First-principles data

* gold scandium sulfide (AuScS2) in R-3m: DFT-PBEsol harmonic mean of the directional hole effective masses 0.385 mₑ, G_VRH 17.65 GPa, isotropic Young's modulus in the Voigt–Reuss–Hill (VRH) scheme 48.86 GPa, single-crystal elastic constant C11 78.65 GPa, single-crystal elastic constant C12 34.97 GPa
* B5P2As2Sb in Imm2: DFT-PBEsol (remark: doubtful) harmonic mean of the directional hole effective masses 0.324 mₑ
* BaGaTaO5 in C2/c: vdW-DF-cx harmonic mean of the directional hole effective masses 2.664 mₑ
* CaGa2SiN4 in I-42m: DFT-r2SCAN harmonic mean of the directional hole effective masses 1.028 mₑ
* CsKPH in P3m1: DFT-r2SCAN harmonic mean of the directional hole effective masses 1.670 mₑ
* cadmium mercury telluride (Cd4HgTe5) in R3m: r2SCAN+D3(BJ) harmonic mean of the directional hole effective masses 0.151 mₑ
* Rb2SeBr4 in I4/mmm: DFT-r2SCAN harmonic mean of the directional hole effective masses 5.400 mₑ
* PtSeO4 in I-4: DFT-PBEsol (remark: doubtful) harmonic mean of the directional hole effective masses 2.663 mₑ
* AgSO3 in P21/m: DFT-r2SCAN harmonic mean of the directional hole effective masses 1.501 mₑ
* zinc hafnium tin oxide (Zn2HfSnO6) in P2_1/c: DFT-PBEsol harmonic mean of the directional hole effective masses 1.385 mₑ, G_VRH 85.24 GPa, isotropic Young's modulus in the Voigt–Reuss–Hill (VRH) scheme 222.2 GPa, ω_max(Γ) of the simulation cell 709.8 cm^-1, isotropic Poisson ratio (VRH) 0.303, v_L (polycrystal) 6.209 km s⁻¹
* Ga2In2As3Sb in Fmm2: AK13 harmonic mean of the directional hole effective masses 0.104 mₑ
* potassium scandium sulfide (KScS2) in P-3m1: OFR2 harmonic mean of the directional hole effective masses 0.512 mₑ
* Sr5MgO6 in C2/m: DFT-PBEsol (remark: doubtful) harmonic mean of the directional hole effective masses 0.841 mₑ
* cesium cobalt oxide (CsCoO2) in P4/nmm: r2SCAN+rVV10 (remark: not the ground state; doubtful: it relaxed to a cell whose proportions differ from the given one's by over 8%) harmonic mean of the directional hole effective masses 1.663 mₑ, highest spin moment of any atom 2.793 Bohr magnetons; vs measured: CsCoO2 (Cmce): ordered moment = 2.628 μB (for Co, 300 K, neutron powder diffraction)
* cesium zinc antimonide (Cs4ZnSb2) in R-3m: r2SCAN+SOC harmonic mean of the directional hole effective masses 1.543 mₑ
* barium silver oxide (BaAgO4) in P-1: DFT-r2SCAN (remark: doubtful) harmonic mean of the directional hole effective masses 3.073 mₑ
* lanthanum indium sulfide (LaInS2) in R3m: DFT-PBEsol harmonic mean of the directional hole effective masses 0.372 mₑ, G_VRH 15.17 GPa, isotropic Young's modulus in the Voigt–Reuss–Hill (VRH) scheme 40.24 GPa, single-crystal elastic constant C11 67.32 GPa, single-crystal elastic constant C12 33.72 GPa
* In4P3As in P3m1: r2SCAN+D3(BJ) harmonic mean of the directional hole effective masses 0.160 mₑ
* lanthanum yttrium niobium oxide (LaYNb2O8) in I-4: DFT-r2SCAN (remark: doubtful) harmonic mean of the directional hole effective masses 1.959 mₑ
* copper aluminum gallium sulfide (Cu3Al2GaS6) in C2/m: DFT-PBEsol (remark: doubtful) harmonic mean of the directional hole effective masses 0.659 mₑ
* SrCdO2 in R-3m: mTASK (remark: doubtful) harmonic mean of the directional hole effective masses 1.034 mₑ
* Mg2GeS4 in Fd-3m: TASK harmonic mean of the directional hole effective masses 0.527 mₑ
* Ag2InGaSSe3 in P1: optPBE-vdW (remark: doubtful: the gap is so narrow that the bands may be inverted) harmonic mean of the directional hole effective masses 0.112 mₑ
* Ba4CaS5 in I4/mmm: DFT-PBEsol harmonic mean of the directional hole effective masses 0.592 mₑ, G_VRH 27.05 GPa, isotropic Young's modulus in the Voigt–Reuss–Hill (VRH) scheme 68.24 GPa, single-crystal elastic constant C11 81.48 GPa, single-crystal elastic constant C12 43.33 GPa
* KRbCdFCl3 in Imm2: OFR2 harmonic mean of the directional hole effective masses 1.039 mₑ
* In2PbI3Cl3 in P1: DFT-PBEsol (remark: doubtful) harmonic mean of the directional hole effective masses 1.524 mₑ
* sodium rubidium selenide (NaRbSe) in P4/nmm: vdW-DF-cx (remark: doubtful) harmonic mean of the directional hole effective masses 1.334 mₑ
* La2TeSeO6F2 in P1: SG4 harmonic mean of the directional hole effective masses 2.359 mₑ
* Cd2Zn3S4Se in I-4m2: DFT-HSE06 (remark: doubtful) harmonic mean of the directional hole effective masses 0.434 mₑ
* barium strontium cadmium sulfide (Ba3SrCd2S6) in Cm: DFT-PBEsol (remark: doubtful) harmonic mean of the directional hole effective masses 0.640 mₑ
* CsNa2ScP2O8 in P-3m1: r2SCAN+D3(BJ)-ATM (remark: doubtful) harmonic mean of the directional hole effective masses 2.285 mₑ
* SiCO4 in C222_1: TM harmonic mean of the directional hole effective masses 1.901 mₑ, excess enthalpy over a mechanical mixture of P41212 SiO2 and P41212 CO2 8.131 meV/atom